Task: estimate the r2SCAN+rVV10 result for SrAg2 in P6/mmm.
Answer: volume 26 Å^3/atom
Measurements on SrAg2 (Imma) find a volume of 25.57 Å³/atom (diffraction).

Q: What does r2SCAN+rVV10 give for SiS4 in I41/amd?
A: The E_hull (compound itself excluded from the hull) is 173 meV per atom.